{"formula": "MgCdHgS3", "sg": "P3m1", "xc": "PET-OMAD-S (machine-learned potential)", "bulk modulus [GPa]": 58}
{"formula": "W2MoV3Si3", "sg": "I4mm", "xc": "PBEsol", "formation energy [eV/atom]": -0.25}
{"formula": "PtPdSi2", "sg": "P2_1/m", "case": "under biaxial strain of -2% in the (010) plane", "xc": "PBEsol", "lattice constant a [Å]": 5.432, "lattice constant b [Å]": 3.642, "lattice constant c [Å]": 5.859, "density [g/cm³]": 10.25, "mean distance to the nearest neighbour [Å]": 2.409, "shortest distance from Pd to its first shell of neighbours [Å]": 2.405}
{"formula": "As4S3Se3", "case": "ultrathin sheet, +1% equibiaxial in-plane strain", "xc": "PBE", "mean distance to the nearest neighbour [Å]": 2.428, "height between the outermost atoms [Å]": 5.663, "shortest distance from S to its first shell of neighbours [Å]": 2.260, "longest distance from S to its first shell of neighbours [Å]": 2.549}
{"formula": "PtCo2NiSi8", "sg": "C2/m", "xc": "MACE-MPA-0 (machine-learned potential)", "shear modulus (Hill average) [GPa]": 47.28, "Young's modulus (Hill average) [GPa]": 129.4, "Poisson's ratio (Hill average)": 0.368, "longitudinal speed of sound in a polycrystal [km/s]": 6.175, "transverse speed of sound in a polycrystal [km/s]": 2.818, "elastic Debye temperature [K]": 393.7}
{"formula": "cubic Mg2Sn", "case": "at 6 GPa", "xc": "PBE0", "computed band gap [eV]": 0.93, "lab value": "Mg2Sn (antifluorite, Fm-3m) at ambient pressure: band gap = 0.35 eV (0 K)"}
{"formula": "Ta2NbGe3", "sg": "P-3m1", "xc": "WC", "density of states within about 0.2 eV of the Fermi level [states/eV per atom]": 0.661}
{"formula": "TaP", "sg": "P-6m2", "xc": "PBEsol", "bulk modulus [GPa]": 216, "lab value": "TaP (I41md): bulk modulus = 225 GPa (synchrotron XRD in a diamond anvil cell)"}
{"formula": "quartz-type GaAsO4", "case": "under biaxial strain of -1.5% in the (11-20) plane", "xc": "PBE", "lattice constant a [Å]": 5.074, "lattice constant c [Å]": 11.48, "density [g/cm³]": 4.005, "mean distance to the nearest neighbour [Å]": 1.739, "shortest distance from As to its first shell of neighbours [Å]": 1.714, "longest distance from As to its first shell of neighbours [Å]": 1.718, "lab value": "unstrained GaAsO4 (P3121): a = 4.993, c = 11.366 Å (293 K, diffraction); unstrained GaAsO4 (hexagonal, P3121): density = 4.2 g/cm³ (calculated from X-ray cell)"}
{"formula": "ZnCdW2O8", "sg": "P2", "xc": "PBE", "remark": "doubtful", "hole mass (harmonic mean over directions) [m_e]": 1.391}
{"formula": "TaTiSiGe", "sg": "Pm", "xc": "LDA", "formation energy [eV/atom]": -0.54}
{"formula": "LiGeSi", "sg": "R3m", "xc": "PET-OMAD-S (machine-learned potential)", "remark": "without LO-TO splitting", "highest zone-center phonon [cm-1]": 437}